Calculated properties

| formula | space group | case | theory | remark | result | experiment |
|---|---|---|---|---|---|---|
| Sc$_{4}$Se$_{3}$S | Cmmm, orthorhombic | neutral Se vacancy ($\mathrm{V_{Se}}$) (site 1 of 2), 32-atom cell | PBEsol | - | density of electronic states g(E) within roughly 0.4 eV on either side of the Fermi level 0.508 states/eV per atom | - |
| W5MoAlNi | Pmm2 | - | PET-OMat-S (machine-learned potential) | - | transverse acoustic velocity v$_{T}$ in polycrystalline form 2.659 km/s; Debye temperature Θ$_{D}$ from the average sound velocity 356.6 K | - |
| RbInPo(001) | Cmcm, orthorhombic | 11.0 Å film | HSE06 | - | calculated VBM–CBM gap 0.88 eV | - |
| Ca2Ni3GaGe4 | P-4m2 | - | HSE06 | - | density of electronic states g(E) within roughly 0.4 eV on either side of the Fermi level 0.334 states/eV per atom | - |
| HfZr$_{3}$O$_{8}$ | Pm, monoclinic | - | LDA | doubtful: it includes the strain energy of another functional's geometry | heat of formation -3.94 eV per atom | - |
| InGaPAs | Pmm2, orthorhombic | - | HSE06 | - | lattice parameter a 4.074 Å; unit-cell edge length b 4.085 Å; unit-cell parameter c 11.65 Å; volumetric mass density 4.977 g/cm³; mean NN distance 2.484 Å; minimum nearest-neighbour distance 2.412 Å | - |
| GaAl$_{3}$As$_{3}$Sb(11$\bar{2}$0) | P3m1, trigonal | 4.1 Å film | LDA | - | electron affinity 3.79 eV | - |
| Nb3Au2 | - | (110) film, about 10 Å thick, with Ti for the outermost Nb | HSE06 | - | density of electronic states g(E) within roughly 0.2 eV on either side of the Fermi level 0.538 states/eV per atom; spin polarization near the Fermi level 11.26 %; largest local spin magnetic moment μ$_{spin}$ 1.439 μB | - |
| HfTaGe(101) | P4/nmm, tetragonal | 10.2 Å film | r2SCAN | - | mean NN distance 2.714 Å; height difference between the highest and lowest nuclei in the film 8.758 Å; minimum nearest-neighbour distance 2.647 Å | - |
| TiWGe$_{2}$Si$_{2}$ | F222, orthorhombic | - | LDA | - | density of electronic states g(E) within roughly 0.4 eV on either side of the Fermi level 0.363 states/eV per atom | - |
| Co$_{2}$NiAl$_{3}$(110) | P4/mmm, tetragonal | 8.0 Å film | r2SCAN | - | work function Φ 4.86 eV | - |
| ilmenite ZnSnO$_{3}$ | - | As-on-Sn substitution ($\mathrm{As_{Sn}}$), 1 in 8 | PET-OMat-S (machine-learned potential) | - | substitution energy 1.80 eV | - |
| Cr$_{3}$Pd | Pm$\bar{3}$n, cubic | - | HSE06 | - | heat of formation 1.19 eV per atom | - |
| Y$_{3}$Ni$_{2}$Si$_{2}$(100) | Immm, orthorhombic | 8.0 Å film | PBEsol | - | work function Φ 3.60 eV | - |
| Mg$_{4}$Pt$_{5}$Al | P4/mmm, tetragonal | Ga-on-Al substitution ($\mathrm{Ga_{Al}}$), 1 in 4 | PBEsol | - | substitution energy 0.93 eV | - |
| K$_{2}$HOBr(010) | P2$_{1}$/m, monoclinic | 8.4 Å film | PBEsol | - | electron affinity 1.50 eV | - |
| Y$_{4}$N$_{2}$S$_{2}$Se(010) | C2/m, monoclinic | 7.6 Å film | AM05 | doubtful: it includes the strain energy of another functional's geometry | surface energy 1.15 J/m² | - |
| Rb$_{5}$AuO$_{2}$Te | P4/mmm, tetragonal | - | GW (G₀W₀@r2SCAN) | - | median photon energy of the optical transitions 7.119 eV | - |
| Zr$_{3}$Ti$_{3}$SiAs$_{2}$ | P31m, trigonal | - | PBEsol | - | density of electronic states g(E) within roughly 0.4 eV on either side of the Fermi level 0.572 states/eV per atom | - |
| Zr5AlSb3 | P63/mcm | neutral Sb-on-Al antisite, 36-atom cell, from the pure elements | PBEsol | - | formation energy E$_{f}$ -0.06 eV | - |
| Hf$_{4}$CoBi$_{2}$(100) | I4/mcm, tetragonal | 10.9 Å film | HSE06 | - | density of electronic states g(E) within roughly 0.2 eV on either side of the Fermi level 0.760 states/eV per atom | - |
| TcF$_{2}$Cl$_{2}$ | Cmmm, orthorhombic | - | r2SCAN | - | density of electronic states g(E) within roughly 0.4 eV on either side of the Fermi level 0.839 states/eV per atom | - |
| beta-Li$_{3}$TaO$_{4}$ | - | P-on-O substitution ($\mathrm{P_{O}}$) (site 4 of 4), 1 in 16 | PBEsol | - | net magnetic moment of the simulation cell (spin only) 0.999 μB; largest local spin magnetic moment μ$_{spin}$ 0.317 μB | - |
| sinoite (Si$_{2}$N$_{2}$O) | - | Pd-on-Si substitution ($\mathrm{Pd_{Si}}$), 1 in 24 | LDA | doubtful: it includes the strain energy of another functional's geometry | substitution energy 9.23 eV | - |
| Fe$_{6}$Mn$_{2}$Co | R$\bar{3}$, rhombohedral | - | r2SCAN | doubtful: the cell isn't fully relaxed | density of electronic states g(E) within roughly 0.4 eV on either side of the Fermi level 0.913 states/eV per atom; spin polarization near the Fermi level -25.89 %; largest local spin magnetic moment μ$_{spin}$ 3.159 μB; enthalpy of mixing ΔH$_{mix}$ from the P$\bar{3}$m1 end members Fe$_{2}$Co and Fe$_{2}$Mn -8.863 meV per atom | - |
| Si | - | Co on a lattice site ($\mathrm{Co_{Si}}$), 1 in 32 | r2SCAN | - | net magnetic moment of the simulation cell (spin only) 1 μB; largest local spin magnetic moment μ$_{spin}$ 0.942 μB | - |
| Ca$_{2}$VO$_{3}$ | Immm, orthorhombic | neutral Ca vacancy ($\mathrm{Vac_{Ca}}$), 36-atom cell | PBEsol | - | net magnetic moment of the simulation cell (spin only) 2 μB; largest local spin magnetic moment μ$_{spin}$ 2.164 μB | - |
| Pb$_{7}$S$_{2}$Se$_{5}$ | C2/m, monoclinic | I-on-S substitution ($\mathrm{I_{S}}$), 1 in 6 | r2SCAN+SOC | doubtful: it includes the strain energy of another functional's geometry | substitution energy 0.24 eV | - |
| ScBi$_{2}$S$_{4}$Cl | C2/m, monoclinic | - | PET-OMat-S (machine-learned potential) | - | volume 25.3 Å3/atom | - |
| Cd$_{3}$HgS$_{2}$Te$_{2}$(11$\bar{2}$0) | P3m1, trigonal | 10.9 Å film | r2SCAN | - | surface energy 0.18 J/m² | - |
| AgCu$_{6}$ | R$\bar{3}$, rhombohedral | - | HSE06 | doubtful: it includes the strain energy of another functional's geometry | heat of formation 0.06 eV per atom | - |
| rhombohedral graphite (C) | R$\bar{3}$m, rhombohedral | S on a lattice site ($\mathrm{S_{C}}$), 1 in 64 | LDA | - | calculated maximum gap around the Fermi energy 0.236 eV; calculated ε(lowest unoccupied) − ε(highest occupied) 0.236 eV | undoped C (diamond, Fd-3m): band gap 5.5 eV |